DFT results

- BrCl<sub>2</sub>Na [No. 166]: GGA-PBEsol (remark: without LO-TO splitting) highest Γ-point phonon frequency 276 cm^-1
- CaSbSn<sub>2</sub> [No. 123], (001)-plane biaxial strain: -4.5%, cell clamped out of plane: HSE06 (remark: without LO-TO splitting) highest Γ-point phonon frequency 225 cm^-1
- HfPtS4 [P-3m1], -1% biaxial strain in the (0001) plane: HSE06+D3 (remark: without LO-TO splitting) highest Γ-point phonon frequency 353 cm^-1
- rock-salt lead monoselenide, shear strain of +5.4% between the [001] and [110] directions: r²SCAN (remark: without LO-TO splitting) highest Γ-point phonon frequency 45 cm^-1; vs lab value: unstrained PbSe (NaCl type, Fm-3m): zone-centre TO phonon = 44 cm⁻¹ (77 K)
- F<sub>6</sub>GaY [No. 225]: PET-MAD-S 1.6+D3(BJ) (machine-learned potential) (remark: without LO-TO splitting) highest Γ-point phonon frequency 648 cm^-1
- aluminium oxide (Al<sub>2</sub>O<sub>3</sub>) [No. 62]: GGA-PBEsol (remark: without LO-TO splitting) highest Γ-point phonon frequency 920 cm^-1; vs lab value: Al2O3 (corundum, R-3c): highest zone-centre phonon = 751 cm⁻¹ (ceramic, Raman backscattering)
- CdSe<sub>7</sub>Zn<sub>6</sub> [No. 160]: r²SCAN (remark: without LO-TO splitting) highest Γ-point phonon frequency 244 cm^-1
- Ba<sub>2</sub>Li [No. 140]: HSE06 (remark: without LO-TO splitting) highest Γ-point phonon frequency 206 cm^-1
- Ga2Al2P3Sb [R3m], +6.75% shear strain between [0001] and [1-100]: GFN1-xTB (tight binding) (remark: without LO-TO splitting) highest Γ-point phonon frequency 450 cm^-1
- KTaO3 [Cmmm]: GGA-PBEsol (remark: without LO-TO splitting) highest Γ-point phonon frequency 812 cm^-1; vs lab value: KTaO3 (Pm-3m): highest zone-centre phonon = 543 cm⁻¹ (powder, 300 K, infrared reflectivity)
- NaInS2 [I-42d]: GGA-PBEsol (remark: without LO-TO splitting) highest Γ-point phonon frequency 327 cm^-1; vs lab value: NaInS2 (rhombohedral layered, R-3m): highest zone-centre phonon = 293 cm⁻¹ (film, 300 K, Raman)
- B<sub>2</sub>NiY [No. 38], uniaxial strain ∥ [100]: +2.25%, transverse dimensions constant: HSE06 (remark: without LO-TO splitting) highest Γ-point phonon frequency 1023 cm^-1
- BrKO<sub>6</sub>Pd [No. 149]: GGA-PBEsol (remark: without LO-TO splitting) highest Γ-point phonon frequency 653 cm^-1
- Ag<sub>2</sub>AuMnS<sub>4</sub> [No. 121], under biaxial strain of +1% in the (001) plane: r²SCAN (remark: without LO-TO splitting) highest Γ-point phonon frequency 357 cm^-1
- VCu3 [Pm-3m]: rVV10 (remark: without LO-TO splitting) highest Γ-point phonon frequency 246 cm^-1
- Ag<sub>2</sub>EuZn<sub>2</sub> [No. 139], lattice fixed to that of CaAg<sub>2</sub>Zn<sub>2</sub>: HSE06 (remark: without LO-TO splitting) highest Γ-point phonon frequency 191 cm^-1
- In<sub>2</sub>NP [No. 156], under biaxial strain of +0.75% in the (0001) plane: SevenNet-0+D3(BJ) (machine-learned potential) (remark: without LO-TO splitting) highest Γ-point phonon frequency 472 cm^-1
- caesium auride (CsAu) [No. 225]: HSE06 (remark: without LO-TO splitting) highest Γ-point phonon frequency 47 cm^-1
- AlIn<sub>2</sub>Lu [No. 123]: HSE12s (remark: without LO-TO splitting) highest Γ-point phonon frequency 213 cm^-1
- Al<sub>2</sub>Sc<sub>3</sub>Zn [No. 123], under biaxial strain of +3% in the (110) plane: MACE-MPA-0 (machine-learned potential) (remark: without LO-TO splitting) highest Γ-point phonon frequency 266 cm^-1
- Rb2CdF2Cl2 [I4/mmm]: SevenNet-0 (machine-learned potential) (remark: without LO-TO splitting) highest Γ-point phonon frequency 293 cm^-1
- ordered Sn<sub>0.4</sub>Ge<sub>0.3</sub>Si<sub>0.3</sub> [No. 44]: MACE-MPA-0 (machine-learned potential) (remark: without LO-TO splitting) highest Γ-point phonon frequency 367 cm^-1
- HfO<sub>4</sub>Pb [No. 113]: GGA-PBEsol (remark: without LO-TO splitting) highest Γ-point phonon frequency 733 cm^-1
- MoS<sub>4</sub>Se<sub>2</sub>Ti<sub>2</sub> [No. 187], lattice fixed to that of W<sub>2</sub>MoS<sub>4</sub>Se<sub>2</sub>: r2SCAN+D3(BJ) (remark: without LO-TO splitting) highest Γ-point phonon frequency 442 cm^-1